DFT results

With DFT-LDA, we obtain for tetragonal Cs₂Li₄BrCl₅ (I-42m) a volume per atom of 23.8 A^3/atom.
In the lab, BaAl2O4 (P6322) shows a volume of 14.82 Å³/atom (diffraction). With r²SCAN, we obtain for orthorhombic BaAl₂O₄ (Ama2) a volume per atom of 14.8 A^3/atom.